DFT results

Calculations on CsAu2Sb [P4/nmm] with r²SCAN+rVV10 yield a magnetic moment of 0.00 μB per atom.
Calculations on NpGa6 [I4/mcm, No. 140] with r2SCAN yield a formation energy of -0.26 eV atom⁻¹.
Calculations on Rb3LuBr6 [P21/c] with r²SCAN+rVV10 yield an average volume per atom of 37.2 Å³ per atom.
Calculations on ZrIBr [Pmma, No. 51] with r²SCAN+D4 yield an average volume per atom of 28.6 Å³ per atom.
Calculations on KBeH3 [P212121] with r²SCAN+rVV10 yield a density of 1.31 g/cc and a cohesion energy of 2.68 eV atom⁻¹.
With PBE, we obtain for Ti7O9 [P-6, No. 174] a density of 5.22 g/cc, a decomposition energy ΔE_d (compound minus competing phases) of 24 meV/atom, a cohesion energy of 6.81 eV atom⁻¹ and a DOS(E_F) of 0.05 per eV per atom.
With r²SCAN+rVV10, we obtain for Ba(OH)Cl·2H2O [P4/nmm] a density of 3.30 g/cc, a decomposition energy ΔE_d (compound minus competing phases) of -15 meV/atom and a cohesion energy of 4.00 eV atom⁻¹.
Calculations on TaSbO3 [C2/m] with HSE06 yield a computed direct gap E_g^dir of 1.29 eV.
Calculations on Y4NiPt3 [Pmm2, No. 25] (spin-paired calculation) with r2SCAN yield a shear modulus G of 29 GPa and a tensile modulus of 80 GPa.
Calculations on Gd5Cu10Ge3Si7 [I4mm, No. 107] with r²SCAN+rVV10 (remark: the magnetic order is undecided) yield a magnetic moment of 1.41 μB per atom.
With r2SCAN, we obtain for MnNi2Zn2 [R-3m] a highest magnetic moment on any atom of 3.69 Bohr magnetons, a J_s of 0.87 T, an absolute spin polarisation at the Fermi level of 27 % and an energy of the lowest non-ferromagnetic order relative to the ferromagnetic state of 67 meV per magnetic atom.
Calculations on MnRuAl [Cmmm, No. 65] with r2SCAN yield a density of 7.53 g/cc, a decomposition energy ΔE_d (compound minus competing phases) of 7 meV/atom, a cohesion energy of 4.89 eV atom⁻¹ and a DOS(E_F) of 0.42 per eV per atom.
Measurements on Cu2OCl2 (Fddd) find a volume of 17.38 Å³/atom (diffraction). With r2SCAN, we obtain for Cu2OCl2 [Fddd] an average volume per atom of 17.6 Å³ per atom.
With r²SCAN+rVV10, we obtain for Cs2CuBr2Cl2 [I4/mmm, No. 139] a formation energy of -1.54 eV atom⁻¹.
With HSE06, we obtain for Li2SrCu2P2 [P63/mmc] a computed direct gap E_g^dir of 1.42 eV and a density of 4.16 g/cc.
With the RPA on formation and cohesion (on PBEsol's orbitals), we obtain for Li5Ge [P-3m1, No. 164] a random-phase-approximation (RPA) formation energy of -0.25 eV atom⁻¹ and a cohesive energy E_coh from ACFDT-RPA of 2.08 eV atom⁻¹.
Calculations on Ba3Mn4Rh2As6 [I4/mmm, No. 139] (double counting: fixed, kelvin: 600) with PBEsol+DMFT at 600 K with a fixed double counting yield a magnetic-ion character at the poorer band edge in DMFT, set to 0 if gapless or if a wide band determines the gap of 0.0 %.
Calculations on Hg2SnF6 [R-3, No. 148] with r2SCAN yield an average volume per atom of 16.7 Å³ per atom.
With r2SCAN, we obtain for OsIrB2 [P-6m2, No. 187] a density of 15.96 g/cc, a decomposition energy ΔE_d (compound minus competing phases) of 43 meV/atom, a cohesion energy of 7.13 eV atom⁻¹ and a DOS(E_F) of 0.34 per eV per atom.
Calculations on Ba2TiReO6 [Fm-3m, No. 225] with r2SCAN yield a density of 7.74 g/cc and a cohesion energy of 6.21 eV atom⁻¹.
With r²SCAN+rVV10, we obtain for K2Mg2(CO3)3 [R32, No. 155] a magnetic moment of 0.00 μB per atom.
In experiments on LiAsSe2 (Cc), the volume is 21.74 Å³/atom (100 K, diffraction). With rev-vdW-DF2, we obtain for beta-LiAsSe2 an average volume per atom of 21.5 Å³ per atom.
Calculations on double perovskite K2NaGaF6 with r²SCAN+rVV10 yield an average volume per atom of 13.6 Å³ per atom.
With r2SCAN, we obtain for TiBi2 [Fddd] a density of 10.61 g/cc, a decomposition energy ΔE_d (compound minus competing phases) of 2 meV/atom, a cohesion energy of 3.24 eV atom⁻¹ and a DOS(E_F) of 0.40 per eV per atom.
With r²SCAN+U+rVV10, we obtain for Mn2Br3Cl [P21] a highest magnetic moment on any atom of 4.49 Bohr magnetons, a J_s of 0.00 T and an energy of the lowest non-ferromagnetic order relative to the ferromagnetic state of -29 meV per magnetic atom.
Calculations on Ba2Ti2O5 [P4/mmm, No. 123] with r2SCAN yield a density of 5.78 g/cc, a decomposition energy ΔE_d (compound minus competing phases) of 49 meV/atom, a cohesion energy of 6.21 eV atom⁻¹ and a DOS(E_F) of 0.19 per eV per atom.
Calculations on Sc2AlCrO6 [R3, No. 146] with r²SCAN+U yield a density of 4.32 g/cc and a decomposition energy ΔE_d (compound minus competing phases) of 53 meV/atom.
Calculations on KBaMnFe3O7 [P63, No. 173] with r²SCAN+U yield a density of 5.05 g/cc and a decomposition energy ΔE_d (compound minus competing phases) of 76 meV/atom.
As measured, Ag2PtBr6 (phase not stated) has a formation enthalpy of -398 kJ/mol, or -0.458 eV/atom (single crystal, 298 K). With rev-vdW-DF2, we obtain for Ag2PtBr6 [R-3] a formation energy of -0.32 eV atom⁻¹.
Calculations on LiAgF3 [P21/c, No. 14] with r2SCAN yield an average volume per atom of 13.0 Å³ per atom.
With r²SCAN, at 300 K with vibrations, we obtain for BaCuCrS3 [Cmcm, No. 63] a phonon-corrected volume V at 300 K from the r2SCAN meta-GGA of 20.36 Å³ per atom.
With r2SCAN, we obtain for NaCl3 [Pm-3n, No. 223] a formation energy of -0.78 eV atom⁻¹.